DFT results

LDA run on rock-salt TiC (space group Fm-3m), +2% uniaxial strain along [111], other dimensions held (remark: without LO-TO splitting) finished: highest Γ-point phonon frequency = 548 cm^-1
PET-OMat-S (machine-learned potential) run on Ba3In2As3P (space group #5), under an applied pressure of 3 GPa (remark: without LO-TO splitting) finished: highest Γ-point phonon frequency = 302 cm^-1
r2SCAN run on HgBiOSe (space group #5) (remark: without LO-TO splitting) finished: highest Γ-point phonon frequency = 461 cm^-1
HSE06+D3 run on HOF (space group P212121), at 1 GPa (remark: without LO-TO splitting) finished: highest Γ-point phonon frequency = 3449 cm^-1
PBEsol run on HfMo (space group #227) (remark: without LO-TO splitting) finished: highest Γ-point phonon frequency = 186 cm^-1
MACE-MPA-0 (machine-learned potential) run on K2InBr5 (space group C2) (remark: without LO-TO splitting) finished: highest Γ-point phonon frequency = 207 cm^-1
r2SCAN+D3(BJ) run on TaS2 (space group #164), lattice fixed to that of TaSe2 (remark: without LO-TO splitting) finished: highest Γ-point phonon frequency = 357 cm^-1; vs measured: unstrained TaS2 (2H, P63/mmc): highest zone-centre phonon 404 cm⁻¹ (single crystal, 300 K, Raman spectroscopy)
PBEsol run on TiMo2Mn (space group #216) (remark: without LO-TO splitting) finished: highest Γ-point phonon frequency = 293 cm^-1
HSE06 run on Ba2NiSbO6 (space group Fm-3m) (remark: without LO-TO splitting) finished: highest Γ-point phonon frequency = 635 cm^-1
r2SCAN run on Cs2KMoBrF5 (space group I4mm), -1.5% biaxial strain in the (001) plane (remark: without LO-TO splitting) finished: highest Γ-point phonon frequency = 483 cm^-1
r2SCAN run on FeAl3 (space group #136), lattice fixed to that of FeIn3 (remark: without LO-TO splitting) finished: highest Γ-point phonon frequency = 284 cm^-1
HSE06 run on P-Ti3AlC, biaxially strained by +2.4% in the (001) plane (remark: without LO-TO splitting) finished: highest Γ-point phonon frequency = 740 cm^-1
PET-OMat-S (machine-learned potential) run on HfAu (space group #129) (remark: without LO-TO splitting) finished: highest Γ-point phonon frequency = 156 cm^-1
r2SCAN run on Ag3VSe4 (space group #215) (remark: without LO-TO splitting) finished: highest Γ-point phonon frequency = 307 cm^-1
HSE06+D3 run on 2H-WS2 (space group P63/mmc), +3.38% shear strain between [11-20] and [0001] (remark: without LO-TO splitting) finished: highest Γ-point phonon frequency = 460 cm^-1; vs measured: unstrained WS2 (P63/mmc): highest zone-centre phonon 438.3 cm⁻¹ (powder, 300 K, infrared reflectance)
PBEsol run on Mg2HgZn2Te5 (space group #160) (remark: without LO-TO splitting) finished: highest Γ-point phonon frequency = 281 cm^-1